Simulation summary

## Th3RuAl3Si2 (P-62m)
r2SCAN results
net magnetic moment μ: 0.00 μ_B/atom

## HNbSe₂ (R3m)
HSE06 results
computed band gap: 1.96 eV

## CaLaIn2 (I4/mmm)
r2SCAN results
net magnetic moment μ: 0.00 μ_B/atom

## B2 HfPd
r2SCAN results
V/N: 18.1 Å^3/atom

## B₂BaH₈ (R3̄)
r2SCAN results
calculated density: 2.64 g/cm3
atomization energy per atom: 3.46 eV per atom

## F₃Y (Cmcm)
HSE06 results
computed band gap: 9.64 eV

## Ba3MgTe2F4 (I-4m2)
r2SCAN results
computed E_P at the smallest direct gap: 0.00 eV

## BaBiLi (P6₃/mmc)
HSE06 results
computed band gap: 1.09 eV

## antifluorite K₂Se
full matrix elements in PBEsol, on HSE06's bands results
full-matrix-element hole mobility: 0 cm2/V·s

## InPS₄ (I4̄)
evGW0 results
computed band gap: 3.88 eV
expt.: band gap 3.44 eV

## O₇Rb₂W₂ (P2₁/c)
r2SCAN results
calculated density: 6.34 g/cm3
energy relative to competing phases: -19 meV/atom
atomization energy per atom: 5.78 eV per atom

## HfK₄O₆Ti (Cm), gap: HSE06
the Bethe-Salpeter equation (on r2SCAN's bands, from HSE06's gap) results
first optically allowed excitonic transition energy (using the HSE06 bandgap): 3.57 eV

## Ra₃S₃SeSn (R3m)
r2SCAN+rVV10, averaged at 300 K results
average hole effective mass: 0.59 m₀

## Na₃PoTe₂ (Cmcm)
r2SCAN+rVV10, from the optical spectrum results
free-carrier plasma frequency ω_p: 5.18 eV

## In₁₃N₃ (R3m), wavelength: 633, thickness: 10
r2SCAN+rVV10, for the best-conducting or the mean polarisation results
lowest plasmon excitation energy (polarization-averaged or polarized along the best-conducting direction): 12.77 eV

## NbMoO5(OH) (P21)
r2SCAN results
computed band gap: 2.28 eV

## Y2Tl2C (P-3m1)
r2SCAN+rVV10 results
V/N: 23.2 Å^3/atom

## Zn8BN (P3m1), wavelength: 532, thickness: 10
PBEsol, from the optical spectrum results
free-carrier plasma frequency ω_p: 6.12 eV

## BiO₆Sr₂V (Cmc2₁), temperature: 300
Boltzmann equation in PET-MAD, on a structure that the potential relaxed and DFT didn't results
coherence fraction κ_C/κ_L at room temperature (MLIP, BTE): 15 %
τ_4ph⁻¹/τ_tot⁻¹ for heat-carrying phonons at room temperature (machine-learned potential, Boltzmann equation): 10 %
thermal-conductivity-weighted median phonon mean free path at room temperature from the BTE with a machine-learning interatomic potential: 19.5 nm

## CsGaO2 (C2/c)
r2SCAN results
E_form: -1.89 eV per atom

## Lu(BF4)F2 (P-4)
r2SCAN results
calculated density: 4.54 g/cm3
atomization energy per atom: 5.64 eV per atom

## AgCdLa (P6̄2m)
anisotropic Eliashberg theory in r2SCAN results
Tc within anisotropic Migdal-Eliashberg theory at the r2SCAN level: 3.5 K

## Cl₃OTa (Immm)
r2SCAN+rVV10 results
E_form: -2.07 eV per atom
expt.: Cl3OTa (phase not stated): formation enthalpy -213.3 kcal/mol, or -1.85 eV/atom (298 K)

## BeCrF₆K₂ (I4/mmm)
r2SCAN+U results
remark: the magnetic order is undecided
net magnetic moment μ: 0.40 μ_B/atom

## KScSe₂ (R3̄m)
r2SCAN results
computed band gap: 1.75 eV

## PbFCl-type ClFSr
r2SCAN, at 300 K with vibrations results
vibrationally corrected r²SCAN volume at room temperature: 20.23 Å^3/atom
expt.: volume 19.74 Å³/atom (diffraction)

## Zn3SeS2 (Imm2)
HSE06 results
E_form: -0.93 eV per atom

## Pt₃Sc₂Ti (Immm)
r2SCAN results
calculated density: 11.39 g/cm3
energy relative to competing phases: -11 meV/atom
atomization energy per atom: 6.18 eV per atom
electronic DOS g(E_F): 0.51 per eV per atom

## CsLa₂Te₃ (P6̄m2)
BEEF-vdW results
calculated density: 5.24 g/cm3
electronic DOS g(E_F): 0.30 per eV per atom

## AsCs₂GeSb (C2/m), temperature: 300
Boltzmann equation in PET-OMAD, on a structure that the potential relaxed and DFT didn't results
mean lattice thermal conductivity κ_L at room temperature (BTE, machine learning potential): 0.38 W/m-K
largest eigenvalue of the κ_l tensor at room temperature (MLIP + BTE): 0.60 W/m-K
smallest eigenvalue of κ_lat (ML potential, phonon BTE, T = 300 K): 0.25 W/m-K
ratio of κ_L along the most conductive direction to that along the least conductive at room temperature (Boltzmann transport, ML interatomic potential): 2.37
average isotopically pure lattice thermal conductivity at room temperature (BTE, machine-learning potential): 0.38 W/m-K
MLIP-predicted mean relative line width of the phonon modes at room temperature from the Peierls-Boltzmann equation: 6.5 %

## D022 Ni₃Ta
phonons alone in r2SCAN, at 300 K results
electronic mean free path ℓ at room temperature calculated with r²SCAN: 14.5 nm

## AlAs₃Na₂Zn₂ (P6₃mc)
PBE results
net magnetic moment μ: 0.00 μ_B/atom